Simulation summary

Within PET-MAD-S 1.6 (machine-learned potential), SrCaSnP$_{2}$ (Cmc2$_{1}$) is found to have a volume of 26.9 Å³/atom.
Within PET-OMat-S (machine-learned potential), La$_{3}$Si$_{2}$ (P4/mbm) (at the lattice parameters of Pu$_{3}$Si$_{2}$) is found to have a lowest optical phonon at the zone centre (negative if imaginary) of -74.89 cm⁻¹.
Within SevenNet-l3i5 (machine-learned potential), NaAg3VTe4 (P-43m) is found to have a volume of 32.5 Å³/atom.
Ti2TaAl3 (Cmmm) (-2.4% uniaxial strain along [100]) was studied in r2SCAN, where its calculated band gap equals 0.00 eV.
Within rev-vdW-DF2, SiSb$_{4}$Te$_{7}$ (P-3m1) ((0001) biaxial strain, ε$_{∥}$ = +2.4%, ε$_{⊥}$ = 0) is found to have an energy relative to the unstrained cell of 10.30 meV/atom and a mean in-plane stress, positive in tension of 2.112 GPa.
RbO$_{4}$Cl (P4$_{2}$/nmc) was studied in MACE-MPA-0 (machine-learned potential), where its energy of formation equals -0.83 eV/atom. In experiments on RbO4Cl (Pnma), the formation enthalpy is -100.87 kcal/mol, or -0.72903 eV/atom (298 K).
Within LDA, Pd$_{3}$Pt$_{2}$Fe$_{3}$ (R-3m) (remark: not the ground state) is found to have a net moment of 1.32 μB/atom.
Within HSE06, Mg$_{10}$N$_{4}$SeS$_{3}$ (P1) is found to have a density of 2.901 g/cm³, a mean distance to the nearest neighbour of 2.214 Å, a lattice constant a of 6.346 Å, a lattice constant b of 6.439 Å, a lattice constant c of 7.830 Å and a mean distance from the Mg site to its first shell of neighbours of 2.392 Å.
Zr2IrCo3 (R-3m) was studied in PBEsol, where its volume equals 14.0 Å³/atom.
Sr$_{2}$Au$_{6}$In (Fm-3m) was studied in WC (remark: doubtful), where its density of states within about 0.2 eV of the Fermi level equals 0.251 states/eV per atom.
Within r2SCAN, Ti$_{7}$Fe$_{4}$Co$_{2}$ (C2/m) (at 12 GPa) (remark: doubtful: it relaxed to a cell whose proportions differ from the given one's by over 8%) is found to have a volume of 13.0 Å³/atom.
Within PBEsol, HfNbMo$_{2}$N$_{4}$ (P-3m1) (P-3m1-type order, 0% pairs of dissimilar atoms) is found to have a volume of 10.3 Å³/atom.
LuHBrI (P3m1) was studied in vdW-DF (remark: doubtful: it includes the strain energy of another functional's geometry), where its energy of formation equals -1.53 eV/atom.
Within r2SCAN, Ca$_{2}$Ir$_{2}$Al (Immm) (under uniaxial strain of +1.5% in the [001] direction, other dimensions fixed) is found to have a density of states within about 0.2 eV of the Fermi level of 0.424 states/eV per atom, an energy relative to the unstrained cell of 1.714 meV/atom and a uniaxial stress, positive in tension of 1.853 GPa.
LaNiO$_{6}$Br (P312) (at the lattice parameters of LaNiO$_{6}$I) was studied in CHGNet 0.3.0 (machine-learned potential), where its bulk modulus equals 80 GPa.
36H-SiC (P3m1) was studied in B1WC, where its calculated smallest direct gap equals 3.975 eV. Measurements on SiC (3C, F-43m) find a smallest direct gap of 6.0 eV (298 K).
NbMo$_{2}$CrN$_{4}$ (P3m1) (P3m1-type order, 14% pairs of dissimilar atoms) was studied in PBEsol, where its density of states within about 0.4 eV of the Fermi level equals 0.545 states/eV per atom and its energy relative to the P3m1 order with 9% unlike pairs equals -3.363 meV/atom.
Within PET-OMat-S (machine-learned potential), MnCrB$_{8}$ (P2/m) is found to have a lowest optical phonon at the zone centre (negative if imaginary) of 275.9 cm⁻¹.
Y$_{3}$Ni$_{4}$Pb$_{4}$ (Immm) was studied in OFR2, where its density of states within about 0.4 eV of the Fermi level equals 0.695 states/eV per atom.
Within PET-OMat-S (machine-learned potential), VPt$_{5}$ (P4/mmm) is found to have a shear modulus (Hill average) of 73.70 GPa, a Young's modulus (Hill average) of 199.8 GPa, an elastic constant C11 of 391.4 GPa, an elastic constant C12 of 124.4 GPa, an elastic constant C13 of 181.8 GPa and an elastic constant C33 of 316.0 GPa.
Zr$_{2}$BiSb$_{3}$ (Fmm2) was studied in MACE-MPA-0 (machine-learned potential), where its bulk modulus equals 82 GPa.
ReMo$_{3}$SSe$_{7}$ (Pm) was studied in rev-vdW-DF2, where its energy of formation equals -0.59 eV/atom.
Ti$_{2}$ZrMoSe$_{8}$ (C2/m) (under biaxial strain of -1.5% in the (100) plane) was studied in rVV10, where its calculated band gap equals 0.00 eV.
GaAl$_{5}$P$_{5}$As (P3m1) was studied in vdW-DF3-opt1, where its mean electron mass equals 0.33 m_e.
C$_{16}$H$_{10}$HgN$_{4}$S$_{4}$ (C2) (under biaxial strain of -0.8% in the (001) plane) was studied in HSE06+D3, where its calculated smallest direct gap equals 3.561 eV.
Within PBEsol+DMFT, Sr$_{2}$Ti$_{2}$O$_{5}$ (Pmmm) is found to have a largest lasting moment of a d shell in the paramagnet of 0.314 μB, a largest instantaneous moment of a d shell of 1.309 μB and a mass enhancement of the quasiparticles of 1.502.
Within PBEsol, Na2AuGaF6 (C2/m) (remark: doubtful) is found to have a hole mass (harmonic mean over directions) of 4.796 m_e.
LaB$_{4}$C$_{4}$ (P-6m2) (under biaxial strain of +2.4% in the (0001) plane) was studied in r2SCAN, where its volume equals 13.6 Å³/atom.
Bi$_{2}$S$_{3}$ (R-3c) was studied in HSE06, where its volume equals 27.9 Å³/atom. In the lab, Bi2S3 (Pnma) shows a volume of 25.11 Å³/atom (diffraction).
Within MACE-MPA-0 (machine-learned potential), OsP$_{4}$ (C222$_{1}$) is found to have a shear modulus (Hill average) of 100.4 GPa, a Young's modulus (Hill average) of 251.1 GPa, a Poisson's ratio (Hill average) of 0.250, a longitudinal speed of sound in a polycrystal of 6.728 km/s, a transverse speed of sound in a polycrystal of 3.883 km/s and an elastic Debye temperature of 513.0 K.
Within TASK, C$_{4}$S$_{6}$ (P2$_{1}$/c) (under biaxial strain of -1% in the (010) plane) is found to have a hole mass (harmonic mean over directions) of 2.510 m_e.
Pt$_{4}$Cu$_{3}$ (I4/mmm) was studied in r2SCAN, where its calculated band gap equals 0.00 eV.